Calculated properties

* GaYO$_3$ in P3m1: mBJ (remark: doubtful) reciprocal of the direction-averaged inverse hole effective mass 1.108 m0
* InGaAl₂N₄ in #111, under biaxial strain of +1% in the (001) plane, other dimensions fixed: PBE0 calculated energy band gap 3.7 eV
* ZrO2 in Pca21, +2% biaxial strain in the (001) plane: LAK (remark: doubtful) conduction-band effective mass 2.62 m0
* Ba6SnSiO10 in I-42m: GGA-PBE (remark: doubtful: it includes the strain energy of another functional's geometry) formation energy from the elements -2.5 eV per atom
* NbWS$_2$Se$_2$, atomically thin sheet, under an in-plane biaxial strain of -0.75%: GGA-PBEsol density of states within about 0.2 eV of the Fermi energy 0.666 states/eV per atom, strain energy per atom 2.011 meV/atom, average in-plane stress σ$_{2D}$ (+ tensile, − compressive) -1.077 N/m
* Mg2GeSiO6 in R3, R3 order with 100% unlike pairs: GGA-PBE cell parameter a 4.968 angstrom, c 12.98 angstrom, volumetric mass density 4.404 g/cm3, average nearest-neighbor distance 1.862 angstrom
* Na$_2$BiSbO$_6$ in R3, +0.5% (0001) biaxial strain: r²SCAN cell parameter a 5.485 angstrom, c 15.76 angstrom, volumetric mass density 5.734 g/cm3, average nearest-neighbor distance 2.082 angstrom, shortest Bi nearest-neighbour distance 2.105 angstrom, largest Bi–ligand distance in the first coordination shell 2.148 angstrom
* NbVO$_5$ in Cm, (010) biaxial strain, ε$_∥$ = +2.4%, ε$_⊥$ = 0: GGA-PBEsol strain energy per atom 10.70 meV/atom
* NaAu$_3$S$_2$ in Fd$\bar{3}$m: PW91 (remark: doubtful: it includes the strain energy of another functional's geometry) formation energy from the elements -0.2 eV per atom
* hcp Co in P63/mmc, +2% biaxial strain in the (0001) plane: GGA-PBEsol density of states within about 0.2 eV of the Fermi energy 0.856 states/eV per atom, spin polarisation near the Fermi level -62.26 %, largest local spin magnetic moment μ$_{spin}$ 1.605 Bohr magnetons, mean in-plane stress σ$_∥$ (positive = tensile) 9.328 GPa [experiment: unstrained Co (P63/mmc): ordered moment 1.72 μB (for Co, 0 K, neutron diffraction)]
* Sc$_2$BiSbSe$_4$Te$_2$, atomically thin sheet, under an in-plane biaxial strain of +1%: r²SCAN reciprocal of the direction-averaged inverse hole effective mass 0.420 m0
* PtPdSi$_2$ in Pmn2$_1$, uniaxially strained by -2% along [100]: PET-MAD-S 1.6 (machine-learned potential) strain energy per atom 2.208 meV/atom, σ (uniaxial, tension positive) -2.362 GPa
* ZnGeN$_2$ in Ima2: r²SCAN cell parameter a 5.525 angstrom, b 7.409 angstrom, c 5.264 angstrom, volumetric mass density 5.117 g/cm3, average nearest-neighbor distance 1.857 angstrom
* TiZn2 in Fd-3m: GGA-PBEsol bulk elastic modulus 121 GPa
* Mg7SiN6 in Ibam, +1.6% biaxial strain in the (001) plane: GGA-PBE average volume per atom 12 Å3/atom
* InPS4 in I-4: HSE06@PBE calculated energy band gap 3.3 eV [experiment: band gap 3.44 eV]
* Pd$_6$Ge$_2$Si in P$\bar{6}$: PET-MAD-S 1.6 (machine-learned potential) (remark: without LO-TO splitting) highest phonon wavenumber at q = 0 (without LO–TO splitting) 311 cm⁻¹
* MgSnAs2 in P3m1: r²SCAN density of states within about 0.2 eV of the Fermi energy 0.071 states/eV per atom
* Re$_3$SnC in Pm$\bar{3}$m: GGA-PBEsol volumetric mass density 16.42 g/cm3, average nearest-neighbor distance 2.228 angstrom, cell parameter a 4.116 angstrom, mean Re-site bond distance (CN = 2) 2.058 angstrom
* WHfS$_3$Te in P3m1, at p = 1.5 GPa: PBE+D3(BJ) density of states within about 0.2 eV of the Fermi energy 0.387 states/eV per atom
* In$_2$GaSe$_4$ in P3m1, at the lattice parameters of In$_2$GaS$_4$: PBE+D3(BJ) average nearest-neighbor distance 2.512 angstrom, average first-shell bond length around the Se site 2.565 angstrom
* CdMg$_4$S$_3$Se$_2$ in R3m: GGA-PBEsol calculated direct gap E$_g$,dir 2.131 eV
* BN in F$\bar{4}$3m: GGA-PBE average volume per atom 6 Å3/atom [experiment: volume 5.91 Å³/atom (diffraction)]
* OsRu$_3$Sb$_8$ in C2/m: HSEsol calculated direct gap E$_g$,dir 1.121 eV